First-principles data

When orthorhombic WMo2 (Fmmm) is calculated with PBE, the lattice parameter along the a axis is 3.170 Å, the b-axis length is 4.482 Å, the c lattice constant is 13.46 Å, the theoretical density is 13.05 g/cc, the avg. NN distance r_NN is 2.743 Å and the shortest interatomic distance is 2.741 Å.

When the (11-20) surface of Au2AgSn (P-6m2) (4.2 Å film) is calculated with PBEsol, the work function φ is 4.5 eV.

When the point defect O_i^{0} in rhombohedral YCdInO4 (R3m) (28-atom cell, from the pure elements) is calculated with PBE (remark: doubtful: it includes the strain energy of another functional's geometry), the E_form is 1.0 eV.

We ran HSE06@PBE on a (110) slab of 3C-SiC (F-43m) (4.6 Å film, hydrogen-capped) and found that its theoretical smallest direct gap is 3.867 eV. In the lab, bulk SiC (3C, F-43m) shows a smallest direct gap of 5.8 eV (X5v-X1c critical point transition, assigned with band calculation, reflectivity).

When a (10-10) slab of rhombohedral CoF3 (R-3c) (7.4 Å film) is calculated with PBE+U (remark: not the ground state), the IP is 8.3 eV.

We ran PBE on a 2D slab of Hf2Zr2Te3S2Se3 and found that its IP is 5.0 eV.

We ran PBE on the point defect Mg_Li in orthorhombic ordered Na0.5Li0.5C (Imm2) (1 in 8) and found that its substitution energy is 1.2 eV.

We ran PBE+rVV10L on the point defect Sb_Se (site 1 of 3) in trigonal SnPtSSe3 (P3m1) (1 in 12) and found that its density of states within about 0.4 eV of the Fermi energy is 0.293 states/eV per atom.

We ran r2SCAN on the (11-20) surface of CdZnSe2 (R3m) (4.2 Å film) and found that its theoretical electronic band gap is 2.5 eV. Experimentally, bulk CdZnSe2 (alloy, F-43m) has a band gap of 2.1 eV (experimental value quoted from Adachi's 2009 compilation).

We ran PBEsol on the point defect V_H^{0} (site 2 of 4) in gamma-AlH3 (48-atom cell) and found that its cell spin magnetic moment is 1 Bohr magnetons and its largest single-site spin moment (m_max) is 0.085 Bohr magnetons.

When trigonal Sc2Ge4InGaTe10 (P3m1) is calculated with r2SCAN+rVV10, the density of states within about 0.4 eV of the Fermi energy is 0.237 states/eV per atom.

We ran LDA on orthorhombic CoNi2Si6 (Immm) (remark: doubtful: it includes the strain energy of another functional's geometry) and found that its ΔE_f is -0.5 eV/atom.

When a (11-20) film of CdGeN2 (about 8 Å thick (on the ordered crystal's own axes), with Pb for the outermost Cd) is calculated with LDA, the electron affinity χ is 4.4 eV.

When a (11-20) slab of θ-TaN (P-6m2) (7.4 Å film) is calculated with PBE, the avg. NN distance r_NN is 2.150 Å, the slab thickness between the outermost nuclei is 5.715 Å and the shortest interatomic distance is 2.062 Å.

When the point defect V_Br^{0} in rock-salt RbBr (32-atom cell) is calculated with PBEsol (remark: doubtful), the cell spin magnetic moment is 0.999 Bohr magnetons.

When TiRuSi (Pnma) is calculated with PBE (remark: doubtful: the average over energy may be far from the value at the Fermi level itself, and can even change the other way), the density of states within about 0.4 eV of the Fermi energy is 0.606 states/eV per atom.